Calculated properties

Crystal & Symmetry & System & observed & Theory & Remark & top zone-centre optical mode [cm⁻¹] \\
\hline
Cu2CdSiS4 & Pc, #7 & cell parameters taken from Cu2ZnSiS4 & - & PET-OMat-S (machine-learned potential) & without LO-TO splitting & 530 \\
MoSSe & Cm, #8 & +0.75% biaxial strain parallel to (100) & MoSSe (Janus 2H-type monolayer, P3m1): highest zone-centre phonon 444 cm⁻¹ (monolayer, 10 K, Raman) & HSE06+D3(BJ) & without LO-TO splitting & 463 \\